DFT-HSE06 gives monoclinic K2CaSnO4 (P2/m) a calculated bandgap of 3.66 eV. DFT-HSE06 gives monoclinic Pb2H7NS (Cc) a calculated bandgap of 2.08 eV. DFT-HSE06 gives monoclinic Pd5S5O3 (Cm) a calculated bandgap of 0.00 eV. HSE06+D3(BJ) predicts that triclinic C6H3I2NTe3 (P-1) (remark: doubtful) has a calculated bandgap of 0.19 eV. DFT-HSE06 gives rhombohedral In3Al4AsSb6 (R3m) a calculated bandgap of 0.42 eV. DD-PBE0 predicts that orthorhombic RbKS (Pnma) has a calculated bandgap of 4.20 eV. LDA+U predicts that trigonal Eu2MnH6 (P-3m1) has a calculated bandgap of 0.00 eV. In experiments on unstrained As2S3 (amorphous, glass), the optical gap is 2.39 eV (approximate). PBE0 gives orthorhombic As2S3 (Pnma) (at the lattice parameters of Sb2S3) a calculated bandgap of 2.08 eV. r2SCAN+D3(BJ)+SOC predicts that TaW5 (C2/m) has a calculated bandgap of 0.00 eV. In the lab, unstrained NbS2 (phase not stated) shows a band gap of 0 eV (a metal, no gap). HISS gives rhombohedral NbS2 (R-3m) (under uniaxial strain of -3% in the [11-20] direction) a calculated bandgap of 0.00 eV. In the lab, Ga2SeTe2 (defect zincblende, vacancies without long-range order, F-43m) shows a band gap of 1.27 eV (optical transmission and reflectance). DFT-HSE06 gives Ga2SeTe2 (R3m) a calculated bandgap of 0.00 eV. Measurements on Cs2SnCl6 (Fm-3m) find an optical gap of 4.89 eV (powder, diffuse reflectance). GW (G0W0 from PBE) gives vacancy-ordered double perovskite Cs2SnCl6 (Fm-3m) a calculated bandgap of 5.15 eV.